Calculated properties

- Nb1 O5 Ta1 (Immm, #71), point defect v<sub>Ta</sub><sup>0</sup>, 42-atom cell: DFT (PBE) (remark: doubtful: the moment doesn't fit the electron count, so bands are partly filled on this k-mesh) calculated width of the largest electronic gap close to E<sub>F</sub> 1.260 eV, calculated gap between the highest occupied and lowest unoccupied levels 0.000 eV
- B1 Hf1 Ru1 (P-62m, #189): DFT (PBEsol) E<sub>f</sub> -0.79 eV atom⁻¹
- HfSnS4 (C2/m), sheet, 3 layers: PBE+D3(BJ) calculated VBM–CBM gap 0.25 eV
- nickel (Ni), point defect Pt<sub>Ni</sub>, 1 in 27: revPBE N(E) within ~0.4 eV of E<sub>F</sub> 1.511 states/eV per atom, spin polarization near the Fermi level -71.07 %, M<sub>tot</sub> per cell 17.9 μB, largest local spin magnetic moment μ<sub>spin</sub> 0.690 μB
- WMoN2 (P3m1), neutral Mo-on-W antisite (site 1 of 2), under -2% of biaxial strain in the (0001) plane, 32-atom cell, from the pure elements: DFT (PBE) defect formation enthalpy ΔH<sub>f</sub> -0.35 eV
- Cd1 Ga2 Pd1 Sr1(110) slab (P4/nmm, #129), 8.8 Å film: revPBE (remark: doubtful) N(E) within ~0.2 eV of E<sub>F</sub> 0.429 states/eV per atom
- Sn3S5Se, sheet: DFT-LDA (remark: doubtful) ionization potential (IP) 6.71 eV
- ordered Mg<sub>0.5</sub>Zn<sub>0.5</sub>O (Pmn2<sub>1</sub>, #31), point defect Zn<sub>Mg</sub><sup>0</sup>, 32-atom cell, from the pure elements: DFT-LDA (remark: doubtful: it includes the strain energy of another functional's geometry) defect formation enthalpy ΔH<sub>f</sub> 2.55 eV
- MnPdGe (P-62m), (10-10) surface, 10.2 Å film: DFT (PBEsol) net magnetization 1.18 μB/atom
- Ga2InN3 (P-3m1): DFT (PBEsol) a 3.087 Å, c-axis lattice parameter 7.601 Å, calculated density 7.843 g/cm^3, mean NN distance 2.160 Å, shortest interatomic contact 2.132 Å
- ordered NbAs<sub>0.5</sub>P<sub>0.5</sub>(010) slab (Imm2, #44), 8.6 Å film: DFT (PBEsol) (remark: doubtful: it includes the strain energy of another functional's geometry) surface energy 2.78 J/m2
- manganous bromide (MnBr<sub>2</sub>) (C2/m, #12), point defect Ag<sub>Mn</sub>, 1 in 12: r2SCAN+rVV10 a 6.606 Å, cell parameter along the b axis 3.853 Å, c-axis lattice parameter 6.574 Å, average distance from the impurity site to the 6 nearest atoms 2.800 Å, relative change in volume per atom -0.406 %
- FeSi-type OsSi (P213), (001) surface, 4.7 Å film: DFT (PBE) vacuum work function 4.97 eV
- Cd1 Mg1 O3 Zn1 (P3m1, #156), point defect P<sub>O</sub> (next to 3 Cd and 3 Zn), 1 in 12: SevenNet-0 (machine-learned potential) energy of substitution 3.70 eV
- zinc-blende AlP (F-43m), (110) surface, 11.6 Å film: r2SCAN meta-GGA ionization potential (IP) 6.02 eV
- Ca1 Ni2 P2 (I4/mmm, #139): r2SCAN meta-GGA N(E) within ~0.2 eV of E<sub>F</sub> 0.410 states/eV per atom
- 2H-WSSe, freestanding sheet, 3 layers: GLLB-SC (remark: doubtful) electron effective mass m* 0.61 mₑ
- ordered Ga<sub>0.25</sub>Al<sub>0.75</sub>As<sub>0.25</sub>Sb<sub>0.75</sub> (R3m, #160): DFT (PBE) E<sub>f</sub> -0.22 eV atom⁻¹
- ZrPtS2Se2 (P3m1), neutral Se-on-S antisite (next to 3 Zr), 24-atom cell: DFT-LDA N(E) within ~0.4 eV of E<sub>F</sub> 0.130 states/eV per atom
- palladium ditelluride (PdTe<sub>2</sub>) (Pa-3, #205), (001) surface, 13.1 Å film: DFT (PBEsol) surface energy 0.39 J/m2
- cadmium(II) telluride (CdTe), point defect v<sub>Te</sub><sup>0</sup>, 32-atom cell: DFT (PBE) mean radial displacement of the defect's first coordination shell (positive outward) -0.093 Å, maximum host-atom displacement 0.912 Å
- monoclinic gallium sesquioxide(100) slab, 17.9 Å film: DFT (PBEsol) electron affinity 4.86 eV [lab value: electron affinity 4 eV (single crystal, (100) face, photoemission spectroscopy)]
- Ge1 N4 Si2 (Pm, #6), point defect S<sub>N</sub> (site 6 of 8), 1 in 16: DFT (PBE) M<sub>tot</sub> per cell 1 μB, largest local spin magnetic moment μ<sub>spin</sub> 0.234 μB
- Si2N2O (Cmc21), (110) surface, 18.9 Å film: DFT (PBE) surface energy 1.81 J/m2
- Pt3 Sc2 Si2, slab model of the (010) surface, about 13 Å thick: DFT (PBEsol) N(E) within ~0.2 eV of E<sub>F</sub> 0.412 states/eV per atom
- ordered PbS<sub>0.8</sub>Te<sub>0.2</sub>(110) slab (C2/m, #12), 8.2 Å film: r2SCAN+rVV10 electron affinity 3.45 eV
- Ge4 Ni2 Pd1 Pt1 (Pm, #6): SCAN (remark: doubtful: it includes the strain energy of another functional's geometry) E<sub>f</sub> -0.47 eV atom⁻¹
- Ruddlesden-Popper Ba2SnO4 (I4/mmm), (001) surface, 19.9 Å film: r2SCAN+D3(BJ) ionization potential (IP) 3.91 eV
- Al1 Fe1 La2 O6 (P4/mmm, #123): PET-OMat-S (machine-learned potential) E<sub>mix</sub> (ref. LaAlO<sub>3</sub> and LaFeO<sub>3</sub>, both Pm-3m) -12.42 meV/atom
- ordered Ga<sub>0.5</sub>Al<sub>0.5</sub>P(11-20) slab (R3m, #160), 5.8 Å film: DFT (PBEsol) ionization potential (IP) 5.60 eV
- Pt2Pd2GeSi (Cm), Ni substituting for Si (next to 4 Pd and 4 Pt), 1 in 6: DFT (PBEsol) a 7.121 Å, cell parameter along the b axis 3.991 Å, c-axis lattice parameter 13.36 Å, average distance from the impurity site to the 8 nearest atoms 2.485 Å, relative change in volume per atom -0.298 %
- titanium(IV) selenide (TiSe<sub>2</sub>), point defect Bi<sub>Ti</sub> in a sheet, 25% Bi: DFT (PBEsol) thickness d from the bottommost to the topmost atom 3.134 Å, average distance from the impurity site to the 6 nearest atoms 2.802 Å, areal strain based on area per atom 11.32 %